DFT results

compound & symmetry & functional & remark & result & experiment \\
\hline
P4/nmm ZrSiS(001) on F-43m GaP(100) & - & r²SCAN+rVV10 & - & shortest interfacial contact distance 2.71 angstrom; interface dipole barrier -0.332 eV & - \\
cubic platinum (111)/rhombohedral MgB$_9$N (0001) interface & - & r²SCAN+rVV10 & this method failed a lab check: work of separation & W$_{sep}$ 4.74 J m-2 & - \\
cubic silver chloride (100)/hexagonal SrP (10-10) interface & - & r²SCAN+rVV10 & - & W$_{sep}$ 1.59 J m-2; shortest interfacial contact distance 2.42 angstrom; interface dipole barrier 2.21 eV & - \\
film of cubic gold (110) on hexagonal CaAgP (10-10) & - & r²SCAN+rVV10 with HSE06 band edges & this method failed a lab check: a barrier's change between two metals on one substrate & barrier height Φ$_{Bn}$ 0.322 eV; barrier height Φ$_{Bp}$ -0.180 eV & - \\
zinc oxide/Mg$_{0.125}$Cd$_{0.1875}$Zn$_{0.6875}$O heterojunction, coherently strained to (10−10)-oriented ZnO & - & HSE06 with spin–orbit coupling & - & conduction band offset of Mg$_{0.125}$Cd$_{0.1875}$Zn$_{0.6875}$O with respect to ZnO -0.236 eV; calculated energy gap of ZnO 2.47 eV; calculated energy gap of Mg$_{0.125}$Cd$_{0.1875}$Zn$_{0.6875}$O 2.29 eV & - \\
cubic aluminum (111)/cubic cesium (111) interface, fit 4 & - & r²SCAN+rVV10 & - & W$_{sep}$ 0.718 J m-2; shortest interfacial contact distance 3.37 angstrom; contact potential difference (CPD) 2.17 eV & - \\
2H-copper scandium oxide & P6$_3$/mmc & r2SCAN meta-GGA & - & volume 13 Å³ per atom & volume = 12.79 Å³/atom (250 K, diffraction) \\
trigonal silicon nitride (10-10)/cubic lanthanum oxide (110) interface & - & r²SCAN+rVV10 & - & W$_{sep}$ 2.33 J m-2; shortest interfacial contact distance 1.62 angstrom; interface dipole barrier 3.16 eV & - \\
P63mc MgTe(10-10) on P-3m1 SrMg2Bi2(10-11) & - & r²SCAN+rVV10 & - & W$_{sep}$ 0.441 J m-2; shortest interfacial contact distance 2.81 angstrom; interface dipole barrier 1.11 eV & - \\
orthorhombic AgCaSi$_2$ & Cmcm & r2SCAN meta-GGA & the crystal is unstable & reaction exothermicity with solid nickel 3.16 eV per Ni atom & - \\
hexagonal molybdenum disulfide (0001)/tetragonal tin monoxide (001) interface & - & r²SCAN+rVV10 & - & W$_{sep}$ 0.279 J m-2; shortest interfacial contact distance 3.81 angstrom; interface dipole barrier 0.327 eV & - \\
lanthanum oxychloride/tungsten ditelluride van der Waals heterostructure & - & HSE06 with r²SCAN's spin-orbit shift & - & calculated energy gap of WTe$_2$ 1.14 eV; calculated energy gap of LaOCl 5.90 eV & - \\
R-3m RbLaO2(0001) on P42/mnm SnO2(100), fit 2 & - & r²SCAN+rVV10 & - & W$_{sep}$ 0.566 J m-2; shortest interfacial contact distance 2.94 angstrom; interface dipole barrier -4.16 eV & - \\
tetragonal Mn$_2$Au (110)/hexagonal cobalt (10-10) interface & - & r²SCAN+rVV10 & - & W$_{sep}$ 3.46 J m-2; shortest interfacial contact distance 2.50 angstrom; contact potential difference (CPD) -0.129 eV & - \\
In0.125Al0.6875Ga0.1875As/In0.25Ga0.75As0.0625P0.9375 on In0.3125Al0.6875P(001) & - & HSE06 with spin–orbit coupling & - & conduction band offset of In$_{0.25}$Ga$_{0.75}$As$_{0.0625}$P$_{0.9375}$ with respect to In$_{0.125}$Al$_{0.6875}$Ga$_{0.1875}$As 0.139 eV; valence band offset of In$_{0.125}$Al$_{0.6875}$Ga$_{0.1875}$As with respect to In$_{0.25}$Ga$_{0.75}$As$_{0.0625}$P$_{0.9375}$ 0.145 eV; calculated energy gap of In$_{0.125}$Al$_{0.6875}$Ga$_{0.1875}$As 1.78 eV; calculated energy gap of In$_{0.25}$Ga$_{0.75}$As$_{0.0625}$P$_{0.9375}$ 2.07 eV & - \\
monoclinic tricalcium tungstate (010) deposited on orthorhombic phosphorus (010) & - & r²SCAN+rVV10 with HSE06 band edges & - & valence band offset of Ca$_3$WO$_6$ with respect to P -4.37 eV; conduction band offset of Ca$_3$WO$_6$ with respect to P -0.139 eV & - \\